First-principles data

Calculations on monoclinic RbLiF<sub>2</sub> [C2/c] (uniaxial strain ε = +2% along [100]) with DFT-PBEsol yield a volume per atom of 15.7 Å³ per atom. Measurements on unstrained RbLiF2 (C2/c) find a volume of 15.92 Å³/atom (diffraction).
Calculations on orthorhombic TaSbO<sub>5</sub> [Pmmm] with revTPSS yield a directionally averaged hole effective mass (harmonic mean) of 1.413 mₑ.
With DFT-PBEsol, we obtain for layered lithium cobalt oxide (-1% isotropic strain within the (11-20) plane) a strain energy of 1.882 meV/atom and an average in-plane normal stress (+ tensile, − compressive) of -3.372 GPa.
With RPBE, we obtain for zinc-blende NbN [F-43m] a D(E) averaged from about 0.2 eV below to about 0.2 eV above E<sub>F</sub> of 0.710 states/eV per atom, a Fermi velocity averaged over the Fermi surface of 3.718 10⁵ m/s and an E − E(WC-type) of 406.1 meV/atom.
Calculations on orthorhombic Au<sub>3</sub>AgCu<sub>4</sub>Sn<sub>4</sub> [Amm2] with revPBE yield a calculated energy band gap of 0.00 eV.
Calculations on hexagonal V<sub>2</sub>InC [P6<sub>3</sub>/mmc] with vdW-DF yield a D(E) averaged from about 0.2 eV below to about 0.2 eV above E<sub>F</sub> of 0.653 states/eV per atom.
Calculations on orthorhombic Hf<sub>3</sub>Zr<sub>2</sub>N<sub>5</sub> [Immm] (uniaxial strain ε = -3% along [010]) with DFT-PBEsol yield a longest Hf–X distance (X = first-shell neighbor) of 2.277 Å and a mean strain normal to the load axis of 0.488 %.
With PET-MAD-S 1.6 (machine-learned potential), we obtain for orthorhombic ruthenium diselenide [Pnnm] a B<sub>0</sub> of 136 GPa.
With DFT-PBE, we obtain for orthorhombic ScAlTe<sub>2</sub>H<sub>2</sub> [Pmm2] (at 8 gigapascals) (remark: doubtful: it relaxed to a cell whose proportions differ from the given one's by over 8%) a D(E) averaged from about 0.2 eV below to about 0.2 eV above E<sub>F</sub> of 0.195 states/eV per atom.
With DFT-PBE, we obtain for orthorhombic TaV<sub>3</sub>O<sub>8</sub> [Cmmm] (biaxially strained by +1.6% in the (100) plane, cell otherwise fixed) (remark: doubtful: the average over energy may be far from the value at the Fermi level itself, and can even change the other way) a D(E) averaged from about 0.4 eV below to about 0.4 eV above E<sub>F</sub> of 0.446 states/eV per atom and a spin polarisation near the Fermi level of 98.87 %.
With HSE06@PBE, we obtain for orthorhombic HfSn<sub>2</sub>SiO<sub>8</sub> [Cmm2] (uniaxial strain ε = -0.75% along [010]) a calculated energy band gap of 3.85 eV.
With SevenNet-0 (machine-learned potential), we obtain for tetragonal LuYSc<sub>2</sub>O<sub>6</sub> [P4/mmm] a volume per atom of 12.9 Å³ per atom.
Calculations on tetragonal Sr<sub>2</sub>ZrRuO<sub>6</sub> [I4/m] with DFT-r2SCAN yield a volume per atom of 13.0 Å³ per atom.
Calculations on Hf2VCN2 [Immm] (-1.2% biaxial strain in the (001) plane) with DFT-PBE (remark: doubtful) yield an a of 3.154 Å, a unit-cell edge length b of 4.337 Å, a c-axis length of 9.583 Å, a crystal density of 11.35 g/cc, an average nearest-neighbor distance of 2.169 Å and a smallest first-neighbour distance of nitrogen of 2.169 Å.
With DFT-PBE, we obtain for hexagonal Sc<sub>9</sub>WCo<sub>3</sub>P [P6<sub>3</sub>/mmc] a magnetic moment per atom of 0.00 μ_B/atom.
Calculations on tetragonal InScN<sub>2</sub> [P-4m2] (-1% isotropic strain within the (001) plane) with DFT-PBEsol yield a strain energy of 1.300 meV/atom and an average in-plane normal stress (+ tensile, − compressive) of -1.347 GPa.